First-principles data

TaOsP (Pnma) was studied in r2SCAN, where its formation energy equals -0.61 eV/atom.
Sr₂PdLiAs₂ (strontium palladium lithium arsenide) (No. 59) was studied in SCAN+rVV10 (remark: doubtful: it includes the strain energy of another functional's geometry), where its formation energy equals -1.09 eV/atom.
Ta₂TiGe (tantalum titanium germanide) (No. 63) was studied in HSE06, where its formation energy equals -0.23 eV/atom.
As measured, unstrained Al4CO4 (Cmc21) has a volume of 12.46 Å³/atom (diffraction). Within HSE06, Al₄CO₄ (No. 36) (biaxial ε∥ = -1%, (001) plane) is found to have a volume of 12.2 Å³/atom.
Within r2SCAN, CuAl2-type FeGe₂ (uniaxial [001] strain of +0.75%) is found to have a volume of 14.4 Å³/atom.
PbCd4S3Se2 (Imm2) was studied in HSE06, where its calculated smallest direct gap equals 1.829 eV and its hole mass (harmonic mean over directions) equals 1.582 m_e.
Sc₂SbSe (No. 166) was studied in r2SCAN, where its formation energy equals -1.47 eV/atom.
Ti₂Si₃C₅ (No. 119) was studied in r2SCAN, where its calculated band gap equals 0.52 eV.
NbPdSi (niobium palladium silicide) (No. 62) (uniaxial [100] strain of -1%) was studied in r2SCAN, where its calculated band gap equals 0.00 eV.
Within r2SCAN, intermetallic HfCo₂Sn (No. 131) (spin-restricted) (remark: doubtful: it includes the strain energy of another functional's geometry) is found to have an energy relative to the ferromagnetic start of 252.9 meV per Co atom.
Within HSE06, Au₂ZnGeSe₄ (No. 31) is found to have a volume of 25.8 Å³/atom.
Within SevenNet-l3i5 (machine-learned potential), In4SiC4 (P63mc) is found to have a lowest optical phonon at the zone centre (negative if imaginary) of 32.97 cm⁻¹.
intermetallic ZrCdMg₂ (No. 123) was studied in PBEsol, where its elastic constant C13 equals 50.89 GPa, its elastic constant C33 equals 93.57 GPa, its elastic constant C44 equals 54.88 GPa and its Poisson's ratio (Hill average) equals 0.310.
Ho₂CN₂O₂ (No. 164) (P = 5 GPa) was studied in TASK, where its net magnetic moment equals 1.14 μB/atom.
As measured, CH7N7O4 (Pc) has a = 3.599 Å (single crystal, 293 K, single-crystal X-ray diffraction, on the paper's own axes). Within HSE06+D3, CH7N7O4 (Pc) (-0.75% biaxial strain in the (001) plane) is found to have a lattice constant a of 3.451 Å, a lattice constant b of 7.223 Å, a lattice constant c of 13.89 Å, a density of 1.741 g/cm³, a mean distance to the nearest neighbour of 1.114 Å and a shortest distance from N to its first shell of neighbours of 1.007 Å.
Ba₂GdSbO₆ (No. 225) was studied in r2SCAN, where its net magnetic moment equals 0.70 μB/atom.
TeO₂ (No. 15) (shear strain of +4.5% between the [100] and [010] directions) was studied in r²SCAN+D3(BJ), where its mean electron effective mass equals 0.47 m_e.
C₃₂H₂₂CuN₈O₄S₄ (No. 1) was studied in rVV10, where its largest spin moment on one atom equals 0.341 μB.
Within PBEsol, intermetallic PtAg₃ (No. 221) (P = 12 GPa) (remark: doubtful: the k-mesh, or the interpolation on it, may be too coarse) is found to have a density of states within about 0.2 eV of the Fermi level of 0.308 states/eV per atom and a mean Fermi velocity of 7.982 10⁵ m/s.
Measurements on BaTiO3 (phase not stated) find an electron mass of 10 m_e (smallest effective mass, slightly oxygen-deficient). BaTiO₃ (barium titanium oxide) (No. 11) was studied in PBEsol (remark: doubtful), where its mean electron effective mass equals 2.42 m_e.
Within PBEsol, intermetallic CoPt₁₂Pd₃ (No. 123) is found to have a lattice constant a of 3.878 Å, a lattice constant c of 15.59 Å, a density of 19.27 g/cm³ and a mean distance to the nearest neighbour of 2.723 Å.
Na₂Zn₂GeSn (No. 187) was studied in r2SCAN, where its bulk modulus equals 33 GPa.
intermetallic Co₂PtPd (No. 129) was studied in PBEsol, where its net magnetic moment equals 1.08 μB/atom.
LaVMnP₂ (lanthanum vanadium manganese phosphide) (No. 119) was studied in rVV10 (remark: doubtful), where its formation energy equals -0.90 eV/atom.